{"formula": "TiNbAl6", "sg": "Cmmm", "xc": "r2SCAN", "remark": "without LO-TO splitting", "top zone-centre optical mode [1/cm]": 390}
{"formula": "TaW", "sg": "Cmmm", "xc": "PBE", "density of states within about 0.2 eV of the Fermi energy [states/eV per atom]": 0.762, "average Fermi velocity [10⁵ m/s]": 6.293, "structural energy difference relative to the P2/m form [meV/atom]": -9.62}
{"formula": "In2Ga2N3Sb", "sg": "P1", "xc": "PBE", "ρ [g/cm³]": 5.965, "avg. NN distance rNN [Å]": 2.109, "unit-cell parameter a [Å]": 3.360, "lattice constant b [Å]": 5.684, "length of lattice vector c [Å]": 8.080, "mean N-site bond distance (CN = 4) [Å]": 2.140}
{"formula": "LiFeP", "sg": "P4/nmm", "xc": "PBEsol", "density of states within about 0.2 eV of the Fermi energy [states/eV per atom]": 0.517}
{"formula": "Sr2Zr2P3Cl3", "sg": "Amm2", "case": "at 1 GPa", "xc": "PBE", "remark": "doubtful", "density of states within about 0.2 eV of the Fermi energy [states/eV per atom]": 0.101}
{"formula": "GaBN2", "sg": "P-6m2", "xc": "rev-vdW-DF2", "K0 [GPa]": 102}
{"formula": "Ga3PAs2", "sg": "Cm", "case": "+2.4% uniaxial strain along [001], other dimensions held", "xc": "PBE+D3(BJ)", "conduction-band effective mass [m_e]": 0.04}
{"formula": "Al2Cu", "sg": "Fm-3m", "case": "at 20 GPa", "xc": "PBEsol", "density of states within about 0.2 eV of the Fermi energy [states/eV per atom]": 0.258, "average Fermi velocity [10⁵ m/s]": 11.66}
{"formula": "MnFe2Co", "sg": "Immm", "xc": "PBEsol", "unit-cell parameter a [Å]": 2.779, "lattice constant b [Å]": 3.943, "length of lattice vector c [Å]": 7.911, "ρ [g/cm³]": 8.640, "avg. NN distance rNN [Å]": 2.412}
{"formula": "Mo2SSe2Te", "sg": "Cm", "case": "+2.4% uniaxial strain along [001]", "xc": "r2SCAN+D3(BJ)", "maximum first-shell bond length around tellurium [Å]": 2.712, "mean transverse normal strain [%]": -0.467}
{"formula": "Ge3C5", "sg": "Cm", "xc": "PBEsol", "remark": "doubtful: it includes the strain energy of another functional's geometry", "ΔEf [eV per atom]": 1.00}
{"formula": "GeSi2", "sg": "P-3m1", "xc": "PET-OMAD-S (machine-learned potential)", "arithmetic mean of the Voigt and Reuss shear moduli [GPa]": 47.03, "VRH Young's modulus [GPa]": 118.1, "C11 [GPa]": 151.1, "C12 [GPa]": 49.60, "C13 [GPa]": 41.08, "C33 [GPa]": 158.2}
{"formula": "Hf3Ti3N4O6", "sg": "Cm", "case": "+1.2% biaxial strain in the (001) plane", "xc": "PBEsol", "total energy per atom referenced to zero strain [meV/atom]": 4.318, "average in-plane normal stress (+ tensile, − compressive) [GPa]": 4.785}
{"formula": "Y2InN3", "sg": "I4/mmm", "xc": "PBE", "remark": "doubtful", "conduction-band effective mass [m_e]": 0.28}
{"formula": "Mg2CdWTe6", "sg": "Imm2", "xc": "LDA", "remark": "doubtful: it includes the strain energy of another functional's geometry", "ΔEf [eV per atom]": -0.03}
{"formula": "TaCu", "sg": "P-6m2", "xc": "r2SCAN", "atomic volume [Å³/atom]": 15.2}
{"formula": "AgPb2", "sg": "P6/mmm", "xc": "PBE", "ρ [g/cm³]": 10.36, "avg. NN distance rNN [Å]": 3.182, "unit-cell parameter a [Å]": 5.493, "length of lattice vector c [Å]": 3.203, "mean Pb-site bond distance (CN = 11) [Å]": 3.385}
{"formula": "HfNi4As2", "sg": "P42/mnm", "xc": "PBE", "magnetic moment [μ_B/atom]": 0.00}
{"formula": "MgSn2CdS4", "sg": "Cmmm", "case": "at 8 GPa", "xc": "PW91", "computed Eg [eV]": 0.00}
{"formula": "W2SSe3", "case": "2D slab", "xc": "PBE", "computed Eg [eV]": 1.69}
{"formula": "Sn3Se5S", "case": "2D slab, -1% biaxial strain in its plane", "xc": "PBE", "remark": "doubtful", "CBM depth below vacuum [eV]": 5.23}
{"formula": "H2ZrTeO6", "sg": "R-3", "xc": "PBE", "atomic volume [Å³/atom]": 9.4}
{"formula": "CsCl-type LaZn", "sg": "Pm-3m", "xc": "PBE", "atomic volume [Å³/atom]": 26.7, "expt.": "volume = 26.37 Å³/atom (diffraction)"}
{"formula": "TaZrC", "sg": "P3m1", "xc": "PET-OMat-S (machine-learned potential)", "ΔEf [eV per atom]": -0.59}